| Compound | Space group | Case | Method | Theoretical band gap [eV] | observed |
|---|---|---|---|---|---|
| TiPtTe4 | P2/m | - | rev-vdW-DF2 | 0.0 | - |
| O₂Ti-II | - | - | hybrid DFT (HSE06) | 4.2 | O2Ti (Pbcn): band gap 3.18 eV (powder, nanostructure, valence-loss EELS and UV-VIS diffuse reflectance) |
| smithsonite (CO₃Zn) | R3̄c | - | PBE0 | 6.5 | - |
| CuPdSn₈ | C222 | under uniaxial strain of -2.4% in the [100] direction | DFT-PBE | 0.0 | - |
| ordered Si₀.₆₂₅Ge₀.₃₇₅ | P4̄3m | (110) biaxial strain, ε∥ = -3%, ε⊥ = 0 | DFT-PBEsol | 0.0 | - |
| As₂BGa | P3m1 | - | LDA+SOC | 0.0 | - |
| wurtzite ClCu | P6₃mc | under uniaxial strain of +0.8% in the [11̄00] direction | DFT-PBE | 0.6 | unstrained ClCu (F-43m): band gap 3.4 eV (4 K) |
| CdGeO₇SiSn | P1 | +2% biaxial strain parallel to (001) | DFT-PBE | 1.9 | - |